Compound & Symmetry & System & experimental value & Method & Result \\
\hline
BN & Fmm2 & C substituting for N, 1 in 12 & undoped BN (hexagonal (h-BN), P63/mmc): band gap 5.8 eV (reflection) & HSE06@PBE & calculated widest gap near the Fermi level 2.012 eV; calculated gap between filled and empty levels 1.407 eV; net spin moment of the cell 1 μB; largest spin moment on one atom 0.180 μB \\
CsRbPdCl6 & F-43m & neutral Rb vacancy, 36-atom cell & - & LDA & calculated widest gap near the Fermi level 1.089 eV; calculated gap between filled and empty levels 0.000 eV \\
cristobalite-type BAsO4 & I-4 & neutral O vacancy, 30-atom cell & - & PBE0@PBE & calculated widest gap near the Fermi level 5.790 eV; calculated gap between filled and empty levels 5.790 eV \\
SnSi5C6 & P3m1 & - & - & r²SCAN & calculated widest gap near the Fermi level 1.060 eV; calculated gap between filled and empty levels 1.060 eV \\
calcite-type aluminum orthoborate & - & - & - & r2SCANh & calculated widest gap near the Fermi level 7.850 eV; calculated gap between filled and empty levels 7.850 eV \\
Zn3SiGe2N6 & C2/m & neutral Zn vacancy (site 1 of 2), supercell of 36 atoms & - & mBJ & calculated widest gap near the Fermi level 2.883 eV; calculated gap between filled and empty levels 0.000 eV \\
NaBaPdH3 & P63/mmc & - & - & revPBE & calculated widest gap near the Fermi level 1.488 eV; calculated gap between filled and empty levels 1.488 eV \\
YScSi2O7 & C2 & Sb at the Si position, substituted fraction x = 1/6 & - & r2SCAN+D3(BJ)-ATM & calculated widest gap near the Fermi level 2.025 eV; calculated gap between filled and empty levels 1.179 eV \\
rutile GeO2 & P42/mnm & under -1.6% of biaxial strain in the (001) plane & unstrained GeO2 (rutile, P42/mnm): band gap 4.68 eV & r2SCAN+D3(BJ) & calculated widest gap near the Fermi level 2.554 eV; calculated gap between filled and empty levels 2.554 eV \\
Mg3GaAlO6 & R3m & - & - & GGA-PBE & calculated widest gap near the Fermi level 2.910 eV; calculated gap between filled and empty levels 2.910 eV \\
MoSSe & P-6m2 & - & MoSSe (Janus 1H monolayer, P3m1): optical gap 1.75 eV (monolayer, 77 K, photoluminescence) & LDA & calculated widest gap near the Fermi level 0.571 eV; calculated gap between filled and empty levels 0.571 eV \\
BeZnS2 & P3m1 & neutral Be antisite on the Zn site, -3% biaxial strain in the (0001) plane, 36-atom supercell & - & GGA-PBEsol & calculated widest gap near the Fermi level 2.902 eV; calculated gap between filled and empty levels 2.902 eV \\
Na8CdSb3 & Cm & near configuration & - & GGA-PBEsol & calculated widest gap near the Fermi level 0.330 eV; calculated gap between filled and empty levels 0.330 eV \\
Sc2Ga2SiO8 & C2/m & neutral Ga-on-Sc antisite, 39-atom cell & - & r²SCAN & calculated widest gap near the Fermi level 3.959 eV; calculated gap between filled and empty levels 3.959 eV \\
WO3 (tungsten trioxide) & Cmcm & - & WO3 (P21/c): band gap 2.7 eV (indirect) & HSEsol & calculated widest gap near the Fermi level 2.350 eV; calculated gap between filled and empty levels 2.350 eV \\
calcite-type strontium carbonate & - & Mg at the Sr position, substituted fraction x = 1/8 & - & r2SCAN+rVV10 & calculated widest gap near the Fermi level 4.891 eV; calculated gap between filled and empty levels 4.891 eV \\